double perovskite Ca2AlNbO6: calculated and measured properties

### Static dielectric constant
| source | value | notes |
|---|---|---|
| experiment | 27 | ceramic, at 7.02 GHz |
| experiment | 30 | dielectric resonator |
| r²SCAN+rVV10 | 22.5 | calculated |
| DFT (PBE) | 27.2 | calculated |
| r2SCAN meta-GGA | 23.5 | calculated |
| HSE06+D3 | 21.5 | calculated |
| HSE06 hybrid DFT | 24.5 | calculated |
| HSEsol | 22.5 | calculated |
| RPBE | 30.9 | calculated |
| DFT (PBEsol) | 24.2 | calculated |
| revPBE | 29.9 | calculated |
| PBE0 | 24.5 | calculated |
| DFT-LDA | 22.1 | calculated |
| revPBE+D3 | 24 | calculated |
| B3LYP | 26.4 | calculated |
| PBE+D3 | 24.4 | calculated |